DFT results

## La1 Ru2 Sc1 Sn2 (#99)
r2SCAN results
resistivity at 300 K: 53 μΩ cm

## C1 Mg1 N2 (#166)
LDA results
calculated band gap: 3.7 eV

## Cu1 Ga1 Pt2 (#47)
HISS+SOC results
density of states within about 0.2 eV of the Fermi level: 0.188 states/eV per atom
mean Fermi velocity: 11.41 10⁵ m/s

## Au1 In4 Pd1 (#123)
HSEsol results
lowest optical phonon at the zone centre (negative if imaginary): 72.12 cm⁻¹

## Cl3 Na1 Zn1 (#148), at the lattice parameters of NaMnCl3
HISS results
remark: without LO-TO splitting
highest zone-center phonon frequency: 250 cm⁻¹

## BiSbOS2 (Ima2)
HSE06 results
mean electron effective mass: 0.33 electron masses

## Al2 As4 B1 Ga1 (#156)
LDA results
shear modulus (Hill average): 45.32 GPa
Young's modulus (Hill average): 115.2 GPa
elastic constant C11: 142.9 GPa
elastic constant C12: 54.81 GPa
elastic constant C13: 41.09 GPa
elastic constant C33: 200.8 GPa

## C3 Nb4 Ti2 (#164)
r2SCAN results
formation energy: -0.6 eV per atom

## Ag1 Cu1 S6 Sc2 Sn2 (#8), +1% uniaxial strain parallel to [100]
r2SCAN results
volume: 22 Å³ per atom

## greenockite (CdS), +1% uniaxial strain parallel to [0001]
Stillinger-Weber (force field) results
volume: 25 Å³ per atom
lab value: unstrained CdS (P63mc): volume 25.12 Å³/atom (diffraction)

## ordered NaLiZnSe0.5S1.5 (#8)
r2SCAN results
calculated band gap: 1.9 eV

## Ag1 La1 O1 Se1 (#129), +2% uniaxial strain parallel to [001]
HSE06 results
volume: 20 Å³ per atom